DFT (PBEsol) gives ordered PbS$_{0.5}$Te$_{0.5}$ (No. 70) (I41/amd-type ordering) (remark: doubtful: it relaxed to a cell whose proportions differ from the given one's by over 8%) an atomic volume of 29.8 Å3/atom. vdW-DF3-opt1 predicts that BiP$_2$SbTe$_6$ (No. 8) (-4.5% (100) biaxial strain, out-of-plane dimension fixed) has a computed energy band gap of 0.00 eV. OFR2 gives TiCoPtAl (F-43m) a N(E) within ~0.2 eV of E$_F$ of 0.298 states/eV per atom, a mean Fermi velocity ⟨v$_F$⟩ of 2.691 10⁵ m/s, a spin polarisation near the Fermi level of 51.39 % and a largest atomic spin magnetic moment of 1.520 μB. DFT (r2SCAN) gives WCo$_3$CuAl$_3$ intermetallic (No. 99) a net magnetization of 0.56 μB per atom. rev-vdW-DF2 gives PdPtFe$_6$ intermetallic (No. 187) (remark: doubtful: it includes the strain energy of another functional's geometry) a formation energy from the elements of 0.08 eV atom⁻¹. PET-OMat-S+D3(BJ) (machine-learned potential) predicts that C18H16Cl2N4Pd (P-1) has an atomic volume of 10.5 Å3/atom. Experimentally, it has a volume of 10.83 Å³/atom (293 K, diffraction). hybrid DFT (HSE06) predicts that Cu$_2$SiTe$_4$Zn (No. 39) (remark: doubtful: it includes the strain energy of another functional's geometry) has a ΔE relative to the I$\bar{4}$2m configuration of 5.048 meV/atom. MS-PBEl predicts that Pt4S5Te3 (Pm) has a N(E) within ~0.4 eV of E$_F$ of 0.241 states/eV per atom. DFT (PBEsol) predicts that ordered Cs$_{0.5}$Rb$_{0.5}$H (No. 123) (+1.2% isotropic strain within the (110) plane) has a static k value of 13.8. DFT-LDA predicts that TiMnCo$_6$ intermetallic (No. 123) (+1.5% isotropic strain within the (001) plane) has a net magnetization of 0.01 μB per atom. v2-sregTM gives BaMnAs (barium manganese arsenide) (No. 129) a computed energy band gap of 0.00 eV. r²SCAN+rVV10 predicts that HfS$_5$SeSn$_2$ (No. 8) (at 1 gigapascals) has a unit cell dimension a of 13.43 angstrom, a unit-cell edge length b of 3.657 angstrom, a cell parameter along the c axis of 8.593 angstrom, a volumetric mass density of 5.313 g/cm³, an average nearest-neighbor distance of 2.558 angstrom and a smallest first-neighbour distance of tin of 2.550 angstrom. hybrid DFT (HSE06) predicts that Ta$_2$AgTe$_4$ (tantalum silver telluride) (No. 156) has a N(E) within ~0.2 eV of E$_F$ of 0.417 states/eV per atom. HSE06+D3 predicts that C$_{17}$Fe$_5$O$_{16}$Pd (No. 2) has a computed minimum vertical band gap of 2.492 eV. DFT (PBEsol) gives GeMgO$_4$Zn$_2$ (No. 121) an atomic volume of 12.7 Å3/atom. r²SCANh gives C$_{10}$H$_{10}$Cl$_2$CdN$_6$O$_2$ (No. 2) a computed energy band gap of 3.69 eV.